DFT results

As measured, Gd5Si3 (P63/mcm) has a volume of 25.19 Å³/atom (diffraction). With PBE+D3, we obtain for Gd5Si3 (P63/mcm) a V/N of 24 Å³ per atom.
With r2SCANh, we obtain for A15 AlMo3 (Pm-3n) a V/N of 15 Å³ per atom.
With vdW-DF-cx, we obtain for Al6BeO10 (P21/c) a V/N of 9 Å³ per atom.
When V5Ge3 (P63/mcm) is measured, the volume is 14.23 Å³/atom (diffraction). With revPBE+D3, we obtain for V5Ge3 (I4/mcm) a V/N of 13 Å³ per atom.
In experiments on MnCuO2 (C2/m), the volume is 11.38 Å³/atom (diffraction). Calculations on crednerite MnCuO2 with optB86b-vdW yield a V/N of 11 Å³ per atom.
With revPBE, we obtain for Pb2RbCl5 (P21/c) a V/N of 39 Å³ per atom.
Measurements on CuSbS2 (Pnma) find a volume of 20.70 Å³/atom (diffraction). Calculations on chalcostibite CuSbS2 with vdW-DF2 yield a V/N of 24 Å³ per atom.
In experiments on Dy2O3 (Ia-3), the volume is 15.01 Å³/atom (diffraction). With r2SCANh, we obtain for Dy2O3 (Ia-3) a V/N of 15 Å³ per atom.